DFT results

compound	space group	case	theory	remark	max. atomic spin moment m_s [Bohr magnetons]	measured
IrSr2BaO6	C2/m	-	DFT-r2SCAN	-	1.668	-
CrTiN(1 0 0)	P4/nmm	4.4 Å thick film	DFT-HSE06	doubtful: the run may have ended in a false, metastable or unconverged electronic or spin state	2.853	-
RhCuLi2O4	P2/m	-	DFT-HSE06	doubtful	0.582	-
Co3AgCu2	P3m1	(11-20) surface, 6.4 Å film	DFT-HSE06	doubtful: the run may have ended in a false, metastable or unconverged electronic or spin state	2.237	-
PbNiK2N6O12	Fm-3	-	DFT-PBEsol	-	1.354	-
λ-manganese dioxide	-	-	GAM	not the ground state	3.129	MnO2 (P42/mnm): ordered moment 2.34 μB (for Mn)
vanadium diselenide	Cmce	free-standing 2D crystal, N = 2 layers	r²SCAN+D3(BJ)	-	1.108	-
Ba2CuGe2O7	P-421m	(100) surface, 8.5 Å film	r²SCAN+rVV10	-	0.574	-